## SnSiO4 [Cmmm], (010) surface, 6.4 Å film
DFT-PBEsol results
IP: 7.57 eV

## B1 P1 [#194], two-dimensional crystal, 1L nanosheet
hybrid DFT (HSE06) results
IP: 5.43 eV

## GaSe [P-6m2], sheet, 3 layers
PBE0@PBE results
IP: 6.00 eV
expt.: GaSe (P-6m2): ionisation energy = 5.4 eV (ultraviolet photoemission in ultrahigh vacuum)

## rock-salt ScN [#225], (0 0 1) slab, d_slab = 4.5 Å
DFT-PBE results
IP: 3.35 eV

## Ge1 O4 Zr1 [#65], (0 1 0) slab, d_slab = 16.7 Å
DFT-PBEsol results
IP: 7.16 eV

## hexagonal-diamond Ge [#194], (10-11) slab, H-terminated 10.9 Å slab
DFT-PBE results
IP: 4.44 eV

## 1T-HfSe2 [#164], two-dimensional crystal, 2-layer stack
PBE+D3(BJ) results
IP: 5.45 eV

## Ge4 Se1 Te3, two-dimensional crystal
SCAN results
IP: 4.42 eV

## LiCl [P63mc], (10-10) surface, 6.8 Å film
DFT-PBE results
IP: 7.56 eV

## Mg2 S3 Se3 Sn1 Zn3 [#157], (10-10) slab, d_slab = 12.1 Å
DFT-PBE results
IP: 5.02 eV

## Ga2AlP2Sb [P3m1], (11-20) surface, 8.0 Å film
DFT-PBEsol results
IP: 5.04 eV

## ZrSn2Se6 (zirconium tin selenide) [#12], two-dimensional crystal, 2-layer stack
DFT-PBE results
IP: 5.73 eV

## HfO2 (hafnium oxide) [#137], (1 0 0) slab, d_slab = 8.9 Å
HSE06@PBE results
IP: 6.25 eV

## Ba1 O3 Se1 [#11], (1 0 0) slab, d_slab = 8.9 Å
DFT-PBE results
IP: 4.99 eV

## InGaS2 (indium gallium sulfide) [#164], two-dimensional crystal, 3-layer stack
HSEsol results
remark: doubtful
IP: 6.30 eV

## Ge1 Sc2 Se1 Te3 [#44], (0 1 0) slab, d_slab = 5.8 Å
hybrid DFT (HSE06) results
IP: 4.98 eV